Computed values

Q: What does r2SCAN+rVV10 give for a sheet of Mo2VSe6 [Cm] (1 layer)?
A: The magnetic moment is 0.11 Bohr magnetons per atom.

Task: estimate the HSEsol result for NbW4CrN6 [P-6m2] (remark: not the ground state).
Answer: largest single-site spin moment (m_max) 2.272 μ_B

Q: What does DFT-PBEsol give for Se [Cmcm]?
A: The DOS within ~0.2 eV of EF is 0.292 states/eV per atom.

Q: What does LAK give for IrAl6Si2 [P31m]?
A: The DOS within ~0.4 eV of EF is 0.205 states/eV per atom.

Task: estimate the DFT-r2SCAN result for a chlorine dopant on a selenium site (Cl_Se) (site 1 of 2) in Y4ZnSe3 [I4/mmm] (1 of 12 replaced).
Answer: lattice parameter a 5.783 Å, lattice parameter c 11.57 Å, mean dopant-site bond length (CN = 6) 2.950 Å and relative change in volume per atom -0.303 %

Q: What does TM give for the (10-10) IrAl2 surface [P-62m] (12.3 Å thick film)?
A: The WF is 4.70 eV.

Task: estimate the DFT-HSE06 result for VNi4Ga [P-1].
Answer: DOS within ~0.4 eV of EF 0.497 states/eV per atom

Q: What does WC give for a lead dopant on a scandium site (Pb_Sc) in Sc3GaO6 [R-3] (1 of 12 replaced)?
A: The net μ_spin per cell is 0.961 μ_B and the largest single-site spin moment (m_max) is 0.214 μ_B.

Q: What does PBE0@PBE give for W2Mo2Se3Te5 [P3m1]?
A: The calculated width of the largest electronic gap close to EF is 1.743 eV and the calculated highest occupied to lowest unoccupied eigenvalue gap is 1.743 eV.

Q: What does PET-OMat-S (machine-learned potential) give for AgCu2AsS4 [Pmn21]?
A: The bulk modulus B0 is 65 GPa.

Task: estimate the DFT-r2SCAN result for Ba2Rh8SO15 [R3m].
Answer: lattice parameter a 6.156 Å and lattice parameter c 36.48 Å

Task: estimate the DFT-HSE06 result for a (100) film of PdGa3 (~8 Å thick).
Answer: WF 3.98 eV

Task: estimate the WC result for a hafnium dopant on a scandium site (Hf_Sc) in ScRhGe [Pnma] (1 of 8 replaced).
Answer: DOS within ~0.4 eV of EF 0.510 states/eV per atom

Q: What does DFT (LDA) give for K2CdO2 [Pbcn]?
A: The mean atomic volume is 17.8 Å³/atom.
As measured, K2CdO2 (Pbcn) has a volume of 19.20 Å³/atom (diffraction).

Q: What does r2SCAN+D3(BJ)-ATM give for neutral antisite sulfur on the bromine sublattice (S_Br) in a sheet of ZrS2Br2 (30-atom simulation cell)?
A: The net μ_spin per cell is 1 μ_B and the largest single-site spin moment (m_max) is 0.175 μ_B.

Task: estimate the DFT (LDA) result for a sheet of InGaSe2 [Pmm2] (1-layer slab).
Answer: EA 4.43 eV

Q: What does DFT-HSE06 give for BaSi4O9 [P-6c2]?
A: The formation energy per atom is -2.98 eV/atom.

Q: What does DFT-PBEsol give for La4PTe3 [C2/m]?
A: The mean atomic volume is 31.0 Å³/atom.

Q: What does DFT-HSE06 give for W4Se2STe5 [Cm] (remark: doubtful: it includes the strain energy of another functional's geometry)?
A: The enthalpy of mixing ΔH_mix from the Cm end members W4Se3Te5 and W4S3Te5 is 1.684 meV/atom.

Q: What does r2SCAN+D3(BJ) give for a tellurium dopant on a niobium site (Te_Nb) in ilmenite-type LiNbO3 (1 of 8 replaced)?
A: The calculated width of the largest electronic gap close to EF is 2.738 eV and the calculated highest occupied to lowest unoccupied eigenvalue gap is 0.338 eV.
In experiments on undoped LiNbO3 (R3c), the band gap is 4.0 eV (approximate value).

Q: What does DFT-HSE06 give for a cobalt dopant on a palladium site (Co_Pd) in Rb2PdCl4F2 [C2/m] (1 of 4 replaced) (remark: doubtful)?
A: The calculated width of the largest electronic gap close to EF is 1.279 eV.

Task: estimate the DFT-HSE06 result for Sc4TiAs5 [I4/m].
Answer: DOS within ~0.2 eV of EF 0.236 states/eV per atom

Task: estimate the r2SCAN+D3(BJ)-ATM result for the (010) surface of SrLaO4 [Cm] (4.1 Å film).
Answer: DOS within ~0.2 eV of EF 1.196 states/eV per atom

Q: What does DFT-r2SCAN give for NbVW2O10 [C2]?
A: The average distance between Nb and its 5 nearest neighbours is 1.970 Å and the average distance between V and its 5 nearest neighbours is 1.963 Å.